First-principles data

| Compound | Symmetry | Theory | Result | lab value |
|---|---|---|---|---|
| monoclinic sodium nickelate | - | PBEsol | unit-cell edge length a 5.380 Å; unit cell dimension b 2.821 Å; c lattice constant 5.524 Å; angle between the a and c axes 111.01 degrees | a = 5.321, b = 2.844, c = 5.582 Å (powder diffraction, on the paper's own axes) |
| BaCuTeF | #129 | revPBE+D3 | unit-cell edge length a 4.368 Å; c lattice constant 9.352 Å | a = 4.43, c = 9.371 Å (cell quoted from ICSD entry 245624) |
| D022 VPt3 | - | PBEsol | unit-cell edge length a 3.840 Å; c lattice constant 7.816 Å | a = 3.86 Å (TiAl3 type (DO22)) |
| layered LCO | #166 | revPBE+D3 | unit-cell edge length a 2.823 Å; c lattice constant 13.741 Å | a = 2.818, c = 14.066 Å (diffraction) |